When Cs1 O8 Ru1 S2 (C2/m) is calculated with r2SCAN, the electron density-of-states effective mass is 17 m₀, the effective density of states in the conduction band at 300 K is 1.8e+21 per cm³, the energy of the next same-spin conduction band above the lowest conduction band is 1.18 eV, the effective hole mass is 7.6 m₀, the hole DOS mass m$_{dh}$ is 7.6 m₀ and the N$_v$ at 300 K is 5.2e+20 per cm³.
We ran r2SCAN+U+rVV10 on Be1 Cr1 F6 Sn1 (P1) and found that its V$_{zz}$(Be) is -0.17 ×10²¹ V/m², its asymmetry parameter η of the Be EFG tensor is 0.67, its Be quadrupolar coupling magnitude is 0.218 MHz, its highest ν$_{NQR}$(Be) is 0.117 MHz, its V$_{zz}$(Cr) is -3.73 ×10²¹ V/m² and its asymmetry parameter η of the Cr EFG tensor is 0.08.
When I6 K1 Tl1 U1 (P$\bar{3}$1c) is calculated with r2SCAN+U, the absolute local spin moment on U including SOC is 1.94 μB and the total spin magnetic moment with spin-orbit coupling is 1.91 μB per formula unit.
We ran r2SCAN on Cr1 Hg1 Ir1 O6 (C2) and found that its plasma frequency ω$_p$ is 0.59 eV, its Fermi velocity v$_F$ (rms) is 1.19 ×10⁵ m/s, its figure of merit ρ$_{0λ}$ is 180 ×10⁻¹⁶ Ω m², its minimum plasma energy ħω_p is 0.44 eV, its ω$_p$,max is 0.80 eV and its electrical resistivity times electron mean free path (ρ·λ) for transport along the best axis is 112 ×10⁻¹⁶ Ω m².
We ran r2SCAN on Os4 P12 Th1 (Im$\bar{3}$) and found that its occupation n_3p per P atom is 3.4 and its band center ε_3p − E$_{VBM}$ of occupied P states is -4.63 eV.
When Pd3 Pt2 Sb2 (C2/m) is calculated with r2SCAN, the density of states at the Fermi energy including spin-orbit interaction is 0.41 per eV per atom.
When RbAlCl4 (Pnma) is calculated with HSE06, the calculated direct band gap is 6.86 eV and the calculated band gap including spin-orbit coupling is 6.86 eV.
When BiMgTeO6 (P-31c) is calculated with r2SCAN, the interband imaginary permittivity ε″ at 0.5 eV is 0.01, the interband imaginary permittivity ε″ at 0.75 eV is 0.00, the interband imaginary permittivity ε″ at 1 eV is 0.24, the interband imaginary permittivity ε″ at 1.25 eV is 1.3, the interband imaginary permittivity ε″ at 1.5 eV is 1.7 and the interband imaginary permittivity ε″ at 2 eV is 1.8.
We ran r2SCAN on Cu1 Fe2 Rh1 (I4/mmm) and found that its Fe 3d partial density of states at the Fermi level per eV per Fe atom is 0.62, its Rh 4d partial density of states at the Fermi level per eV per Rh atom is 0.35 and its Cu 3d partial density of states at the Fermi level per eV per Cu atom is 0.078.
We ran r2SCAN shifted to the HSE06 gap on Al1 F5 Sr1 (P2$_1$2$_1$2$_1$) and found that its n$_a$(589 nm) is 1.44, its RI at 589 nm (along b) is 1.44 and its refractive index n$_c$ at 589 nm is 1.45.
We ran r2SCAN shifted to the HSE06 gap on Ba3 Ge2 Mg1 O8 (P$\bar{3}$m1) and found that its refractive index in the long-wavelength limit is 1.82, its optical dielectric constant is 3.33, its real part of the complex refractive index at 589 nm is 1.85, its optical anisotropy Δn in the long-wavelength limit is 0.049, its Δn at 589 nm is 0.051 and its Abbe number (ν$_d$) is 49.
We ran r2SCAN+U on Ba1 Fe4 Mn2 O11 (Cc) and found that its shear elastic modulus is 83.7 GPa, its Young's modulus E is 215 GPa, its Poisson's ratio ν is 0.29, its theoretical density is 5.47 g/cm3, its bulk modulus of elasticity is 159 GPa and its universal elastic anisotropy (A$_U$) is 0.40.
We ran r2SCAN on SrIrTeO6 (P-31c) and found that its m$_e$* is 13.00 m₀.
We ran r2SCAN on CaLaGaAl (F-43m) and found that its occupation n_5d per La atom is 2.4, its occupied La 5d band centre relative to E$_F$ is -2.13 eV, its occupation n_4f per La atom is 0.2, its occupied La 4f band centre relative to E$_F$ is -0.85 eV, its occupation n_4s per Ga atom is 1.4 and its occupied Ga 4s band centre relative to E$_F$ is -5.95 eV.
We ran r2SCAN on ZrTi3Se6 (R-3) and found that its K/G is 1.35, its longitudinal acoustic velocity is 4.61 km s⁻¹, its shear-wave speed c$_s$ is 2.82 km s⁻¹, its mean sound velocity v$_m$ is 3.11 km s⁻¹, its Debye temp. is 331 K and its minimum lattice contribution to the thermal conductivity is 0.73 W m-1 K-1.
When the 193Ir Mössbauer effect in Ba2 Ir4 Sb1 Sn3 (P$\bar{4}$m2) is calculated with r2SCAN, the mean IS (vs. metallic Ir) is -0.29 mm/s.
When Ga1 Sc1 Sn2 (P4/mmm) is calculated with r2SCAN, the interband imaginary permittivity ε″ at 3 eV is 16 and the interband imaginary permittivity ε″ at 5 eV is 7.6.
We ran r2SCAN on ErZrSb (I4/mmm) and found that its mean Bader charge on erbium atoms is 1.40 e, its mean Bader charge on zirconium atoms is 0.57 e and its mean Bader charge on antimony atoms is -1.97 e.
When C$_{10}$H$_6$Cl$_6$N$_2$Zn (P$\bar{4}$b2) is calculated with r2SCAN+rVV10 shifted to the HSE06 gap, the photon energy at which the direct absorption coefficient reaches 1 μm⁻¹ is 4.53 eV, the calculated energy difference ΔE (absorption onset minus band gap) is 0.19 eV, the photon energy at which the direct absorption coefficient reaches 10 μm⁻¹ is 4.87 eV, the direct optical absorption coefficient α at λ = 589 nm is 0.00 per μm and the theoretical maximum power conversion efficiency of a 0.5 μm thick solar cell from direct absorption is 0.0 %.
We ran r2SCAN+U on Cu3 La1 O4 (Pm$\bar{3}$n) and found that its interband imaginary permittivity ε″ at 3 eV is 3.2 and its interband imaginary permittivity ε″ at 5 eV is 4.7.
When Sr3Sc2O5Se (P4/mmm) is calculated with r2SCAN, the energy separation ΔE to the next valence band is 0.00 eV.
We ran r2SCAN+U on Na2CrCl6 (P21/c) and found that its magnetization M is 0.22 μ_B/atom.
We ran r2SCAN on Sr2PdPtIn4 (Amm2) and found that its ρλ product along the least favorable axis is 24.3 ×10⁻¹⁶ Ω m².
We ran r2SCAN on Co3 Fe1 Mg2 (R$\bar{3}$m) and found that its unscreened Drude plasma energy is 6.13 eV, its energy of the lowest plasmon mode is 13.06 eV, its localized surface plasmon resonance quality factor −ε$_1$/ε$_2$ at 633 nm is 0.63, its absorptance averaged over the solar spectrum in the opaque limit is 29 %, its luminous transmittance of a 10 nm thick film is 26 % and its hyperbolic bandwidth is 0.00 eV.
We ran r2SCAN on Cd1 O12 Pu3 Rb2 (P1) and found that its closest Pu–O contact distance is 1.83 angstrom, its closest Cd–O contact distance is 2.24 angstrom and its closest Rb–O contact distance is 2.97 angstrom.
We ran r2SCAN on Co1 Pt12 Rh3 (P4/mmm) and found that its DOS(E$_F$) is 1.24 per eV per atom.
When NbV4Sn (F-43m) is calculated with r2SCAN, the B$_0$ is 170 GPa.
When matlockite-type BaIF (P4/nmm) is calculated with r2SCAN shifted to the HSE06 gap + SOC, the index of refraction at 589 nm for light polarized perpendicular to the c-axis is 1.95 and the refractive index n$_c$ at 589 nm is 1.93.
We ran r2SCAN+rVV10 on Ca1 Hf1 Sb2 (R$\bar{3}$m) and found that its V$_{zz}$(Ca) is 0.24 ×10²¹ V/m², its asymmetry parameter η of the Ca EFG tensor is 0.00, its Ca quadrupolar coupling magnitude is 0.233 MHz, its highest ν$_{NQR}$(Ca) is 0.050 MHz, its V$_{zz}$(Hf) is -6.37 ×10²¹ V/m² and its asymmetry parameter η of the Hf EFG tensor is 0.00.
When tetra-auricupride (CuAu) is calculated with r2SCAN, the B$_0$ is 158 GPa. When CuAu (alloy, Fm-3m) is measured, the bulk modulus is 163 GPa ((C11+2C12)/3 from measured elastic constants).
We ran HSE06 on Ni6SnGe (P4/mmm) and found that its calculated band-gap energy is 0.00 eV.
When YAuGa (P-6m2) is calculated with r2SCAN, the unscreened Drude plasma energy is 3.93 eV, the smallest principal Drude plasma energy ħω_p is 3.72 eV, the energy of the lowest plasmon mode is 12.79 eV, the absorptance averaged over the solar spectrum in the opaque limit is 45 %, the luminous transmittance of a 10 nm thick film is 29 % and the hyperbolic bandwidth is 0.00 eV.